Computed values

roquesite (CuInS2); PET-OMat-S (machine-learned potential); volume: 21.7 Å³/atom; vs lab value: volume 21.20 Å³/atom (diffraction)
tetragonal SnO; rev-vdW-DF2; volume: 17.9 Å³/atom; vs lab value: volume 17.46 Å³/atom (diffraction)
epsilon-Cu3Sn [Pmmn]; PBEsol; volume: 13.9 Å³/atom; vs lab value: volume 14.05 Å³/atom (diffraction)
Ag [Fm-3m]; PET-OMAD-S (machine-learned potential); volume: 16.6 Å³/atom; vs lab value: volume 17.05 Å³/atom (293 K, diffraction)
monoclinic HfGeSi4N8 [Pm]; PET-OMat-S+D3(BJ) (machine-learned potential); volume: 11.8 Å³/atom
monoclinic PdTa2S5Se [Cm]; LDA; volume: 18.5 Å³/atom
AsP [R3m]; rev-vdW-DF2; volume: 19.3 Å³/atom
tetragonal Ag2PtH4 [I4/mmm]; PBEsol; volume: 10.5 Å³/atom
rhombohedral CdMgO2 [R-3m]; PBEsol; volume: 11.2 Å³/atom
cubic Y2ZnCu [Fm-3m]; PET-MAD-S 1.6 (machine-learned potential); volume: 21.7 Å³/atom
hexagonal Ti3Co3SiGe2 [P-6]; PBE; volume: 13.5 Å³/atom
orthorhombic ZrSi2O6 [C222]; PBE; volume: 17.5 Å³/atom